- trigonal NbAlN2 (11-20) surface [P-3m1], thickness t = 7.2 Å: DFT-LDA surface energy γ 2.9 J m-2
- FeB-type YNi: SevenNet-0 (machine-learned potential) V/N 20 Å³/atom [measured: volume = 20.34 Å³/atom (diffraction)]
- Cd3ZnSe3S [Pm]: DFT (PBE) mass per unit volume 5.143 g/cm³, average distance from each atom to its closest neighbor 2.531 Å, cell parameter a 6.017 Å, cell length b 4.241 Å, unit cell dimension c 8.498 Å, angle between the a and c axes of the conventional cell 90.12 degrees
- trigonal Ga2Al2PAs3 [P3m1], neutral As on the Al site (next to 1 As and 3 P), supercell size: 32 atoms, reference: pure elements: MACE-MPA-0 (machine-learned potential) defect formation energy 2.1 eV